Simulation summary

Within PBE+D3, LiAgCl2 (R-3m) (-0.5% uniaxial strain along [0001]) is found to have a volume of 19.2 A^3/atom.
Within GFN1-xTB (tight binding), TaZr2TiSe8 (C2/m) (remark: doubtful: it relaxed to a cell whose proportions differ from the given one's by over 8%) is found to have a volume of 21.3 A^3/atom.
SnSi2 (I4/mmm) was studied in PBE, where its volume equals 19.6 A^3/atom.
PdPt3GeSi3 (Pm) (-1.5% biaxial strain in the (100) plane) was studied in PBEsol, where its volume equals 14.9 A^3/atom.
Within PBEsol, InRuZrMg (P4mm) (-1.5% uniaxial strain along [110]) is found to have a volume of 18.7 A^3/atom.
CuAgCo2 (P2/m) (+2.25% biaxial strain in the (001) plane) was studied in PBEsol, where its volume equals 12.7 A^3/atom.
2H-SiC (P63mc) (at 10 GPa) was studied in PBE, where its volume equals 10.1 A^3/atom. Experimentally, SiC (P63mc) at ambient pressure has a volume of 10.34 Å³/atom (diffraction).
Hf10NiBi5 (I422) was studied in PBE, where its volume equals 22.2 A^3/atom.
Within r2SCAN, wurtzite GaP (P6_3mc) is found to have a volume of 20.3 A^3/atom. Experimentally, GaP (F-43m) has a volume of 20.24 Å³/atom (diffraction).
Within vdW-DF-cx, Li2PbPBi (P4mm) is found to have a volume of 24.4 A^3/atom.
Within MACE-MPA-0 (machine-learned potential), SiO2 (Ima2) is found to have a volume of 18.6 A^3/atom. In experiments on SiO2 (P3121), the volume is 12.62 Å³/atom (diffraction).
Within PET-OMAD-S (machine-learned potential), Hg3SeTe2 (P-3m1) is found to have a volume of 25.6 A^3/atom.
Within PBEsol, InGaAl2O6 (R3) (-2.4% uniaxial strain along [0001]) is found to have a volume of 9.6 A^3/atom.
NbZrBaKO6 (F-43m) was studied in MACE-MPA-0 (machine-learned potential), where its volume equals 14.4 A^3/atom.
Mo6Ti (Fmmm) (-0.8% biaxial strain in the (010) plane) was studied in EAM (force field), where its volume equals 15.7 A^3/atom.
wurtzite LiBr was studied in PET-MAD-S 1.6 (machine-learned potential), where its volume equals 24.9 A^3/atom. Experimentally, LiBr (Fm-3m) has a volume of 20.81 Å³/atom (diffraction).
Within PET-OMAD-S (machine-learned potential), Cd4S3Se (Cm) (-1.5% biaxial strain in the (001) plane) is found to have a volume of 25.3 A^3/atom.
Zn3CdSe4 (Pm) was studied in revPBE+D3, where its volume equals 24.4 A^3/atom.
BiCuLi2 (Fm-3m) was studied in PBE, where its volume equals 17.4 A^3/atom.
Within PET-OMat-S (machine-learned potential), tetragonal WSi2 (I4/mmm) (-2.25% biaxial strain in the (100) plane) is found to have a volume of 13.3 A^3/atom. In experiments on unstrained WSi2 (I4/mmm), the volume is 13.48 Å³/atom (diffraction).
FeNi3 (Fm-3m) was studied in SevenNet-l3i5 (machine-learned potential), where its volume equals 11.1 A^3/atom. In experiments on FeNi3 (Pm-3m), the volume is 11.14 Å³/atom (diffraction).
W4Ti (C2/m) (-1.5% uniaxial strain along [010]) was studied in EAM (force field), where its volume equals 16.1 A^3/atom.
Pt3Si7 (Im-3m) was studied in SevenNet-0 (machine-learned potential), where its volume equals 15.8 A^3/atom.
Within MACE-MPA-0 (machine-learned potential), TiZrSi2 (P2_1/m) (-0.5% biaxial strain in the (010) plane) is found to have a volume of 16.2 A^3/atom.